| crystal | symmetry | functional | volume [Å³/atom] | experimental value |
|---|---|---|---|---|
| K2CaI2Cl2 | I4/mmm | r2SCAN+rVV10 | 35.6 | - |
| PdCs₅O₂Se | P4/mmm, No. 123 | r2SCAN+rVV10 | 35.9 | - |
| Ag14ZnGe | Amm2 | r2SCAN | 17.1 | - |
| Ru₂SrSiP | I4mm, No. 107 | r2SCAN | 18.0 | - |
| AuBe | P213 | r2SCAN | 12.9 | volume = 12.71 Å³/atom (diffraction) |
| PdCaO₃ | R-3, No. 148 | r2SCAN | 12.5 | - |
| IrNiLa | P-6m2, No. 187 | r2SCAN | 20.4 | - |
| InCo₂Y₄Ge₄ | C2/m, No. 12 | r2SCAN | 19.9 | - |
| ReYbO₃ | Pnma, No. 62 | r2SCAN | 11.7 | - |
| RbAg5Se3 | P4/nbm | r2SCAN | 22.9 | volume = 22.83 Å³/atom (diffraction) |
| In₄Ni₂La₅ | Pbam, No. 55 | r2SCAN | 26.8 | - |
| Al₃La₂Si₄ | Cmce, No. 64 | r2SCAN | 19.8 | - |
| AgPO2F2 | C2/c | r2SCAN | 15.7 | - |
| Ca₆Ba | C2/m, No. 12 | r2SCAN | 46.1 | - |
| TiNb6Rh2 | C2/m | r2SCAN | 16.8 | - |
| TiNb2Ir5 | Pbam | r2SCAN | 15.2 | - |